Computed values

WC predicts that BaSnTi2O6 (#38) has a theoretical smallest direct gap of 1.220 eV.

LDA predicts that Cu2InGaO4 (#164) (+1.5% strain along [0001], no Poisson relaxation) has a theoretical smallest direct gap of 0.870 eV.

HSE06@PBE gives Cs2Pt3S2Se2 (#42) a theoretical smallest direct gap of 2.516 eV.

WC gives FeB2 (iron diboride) (#62) a theoretical smallest direct gap of 0.613 eV.

GLLB-SC gives a sheet of MoSSe (-2% biaxial strain in its plane) a theoretical smallest direct gap of 2.629 eV.

HSE06@PBE gives Sr3Hf2SnO9 (#164) a theoretical smallest direct gap of 6.334 eV.

HSE06 predicts that K2TaAsO6 (#225) has a theoretical smallest direct gap of 3.726 eV.

HSEsol gives anatase-type stannic oxide a theoretical smallest direct gap of 3.666 eV. Experimentally, SnO2 (rutile, P42/mnm) has a band gap of 3.8 eV (powder, UV-vis-NIR diffuse reflectance).

PBE+D3(BJ) predicts that zinc-blende ZnS has a theoretical smallest direct gap of 2.180 eV. When ZnS (F-43m) is measured, the band gap is 3.6 eV (β, 0 K).

LDA gives a two-dimensional structure of GaS (gallium(II) sulfide) (biaxial in-plane strain ε = +4.8%) a theoretical smallest direct gap of 1.856 eV.

PBE predicts that a two-dimensional structure of ZrSn3S8 (uniaxial strain ε_yy = -0.75%, y in-plane and ⊥ shortest lattice vector) has a theoretical smallest direct gap of 1.241 eV.

WC predicts that 2H-CuGaO2 (P63/mmc) (+1% biaxial strain in the (11-20) plane) has a theoretical smallest direct gap of 1.708 eV. Experimentally, CuGaO2 (Pna21) has an optical gap of 1.47 eV (at an unstated temperature, by diffuse reflectance, on a powder).